First-principles data

InAlN2 (P3m1), neutral N vacancy (next to 3 Al and 1 In), 36-atom cell, from the pure elements by DFT-HSE06 (remark: doubtful: it includes the strain energy of another functional's geometry) => formation energy 4.2 eV
orthorhombic KCa2BiO5 (Immm) by r²SCAN+D4 => volume per atom 15 Å3/atom
tetragonal Co3Al2Si (110) surface (P4/mmm), film 7.9 angstroms in thickness by HISS => magnetization M 0.5 μ_B/atom
hexagonal CmCl3 (P6_3/m) by MS0 => volume per atom 25 Å3/atom
tetragonal Zr5Cu3 (P4/mmm), neutral O_i defect, 32-site supercell by HSEsol => mean density of states in a window of roughly ±0.4 eV centred on EF 0.626 states/eV per atom
L12 MnPt3 (311) surface (Pm-3m), film 4.7 angstroms in thickness by DFT-r2SCAN (remark: doubtful: it includes the strain energy of another functional's geometry) => surface energy 2.1 J m-2
WC-type ZrSe (11-20) surface, film 10.6 angstroms in thickness by DFT (LDA) (remark: doubtful: it includes the strain energy of another functional's geometry) => surface energy 1.7 J m-2
hexagonal YSeF (P6_3/mmc) by DD-r²SCANH => calculated widest gap in the density of states around EF 3.275 eV, calculated energy gap between occupied and unoccupied states 3.275 eV
orthorhombic La2Au3Al4Si2 (Cmmm), neutral La_i defect, 33-atom supercell, referenced to the pure elements by OFR2 (remark: doubtful: it includes the strain energy of another functional's geometry) => formation energy 2.0 eV
Ba2Pd6AuB (R-3m), Ag substituting for Pd, 1 in 24 by DFT-r2SCAN => unit-cell parameter a 5.909 Å, cell length c 20.03 Å, mean separation between the doped site and its nearest neighbour (NN) 2.296 Å, ΔV_atom/V_atom 0.434 %
trigonal In3PAs2 (10-10) surface (P-3m1), film 3.4 angstroms in thickness by MACE-MPA-0 (machine-learned potential) => surface energy 0.4 J m-2
tetragonal Zr5FeZn4 (110) surface (P4/mmm), film 9.2 angstroms in thickness by DFT-HSE06 => calculated energy band gap 0.0 eV
tetragonal Sr3Nb2O7 (I4/mmm), neutral V_O defect (site 1 of 3), 24-atom supercell, referenced to the pure elements by r²SCAN+D3(BJ)-ATM => formation energy 7.0 eV
tetragonal Fe3Pt2Ni7 (P4/mmm), Mn_Ni defect (next to 4 Fe and 8 Ni), 1-in-28 replacement by PET-OMat-S (machine-learned potential) => substitution energy 0.2 eV
orthorhombic Ge3Si (010) surface (Pmm2), 13.0 Å film with H-terminated surfaces by DFT-HSE06 => conduction band minimum below the vacuum level 3.6 eV
Sc6In2N (Fm-3m), (111) surface, 10.3 Å film by DFT (LDA) => mean density of states in a window of roughly ±0.2 eV centred on EF 1.197 states/eV per atom
Ag2SiSe3 (P21/c) by DFT-PBEsol => bulk modulus K 38 GPa
Pt12SiGe3 (Cm) by DFT-r2SCAN => ΔEf -0.4 eV atom⁻¹
tetragonal Ir3Ni4 (I4/mmm), Pt_Ir defect (next to 8 Ir and 4 Ni), 1-in-15 replacement by DFT-HSE06 => substitution energy 0.0 eV
monazite-type BiPO4, As_P defect, 1-in-4 replacement by PBE0 => calculated widest gap in the density of states around EF 5.773 eV, calculated energy gap between occupied and unoccupied states 5.773 eV [measured: BiPO4 (P21/c): optical gap = 3.8 eV (from a Tauc plot for an indirect gap, at an unstated temperature, by diffuse reflectance, on a powder)]
tetragonal SrNi2Si2N (I4/mmm), neutral V_Ni defect, 30-atom supercell, referenced to the pure elements by DFT-r2SCAN => formation energy 2.1 eV
triclinic Ga3Al5P4As4 (P1), Si_Ga defect (site 3 of 3), 1-in-6 replacement by DFT-r2SCAN (remark: doubtful) => substitution energy 1.7 eV
hexagonal Ti3Co2Au3 (10-10) surface (P-62m), film 5.9 angstroms in thickness by DFT-PBEsol => surface energy 2.5 J m-2
rhombohedral MgCd2Zn2Se5 (11-20) surface (R3m), film 6.2 angstroms in thickness by optPBE-vdW => VBM depth below vacuum 5.9 eV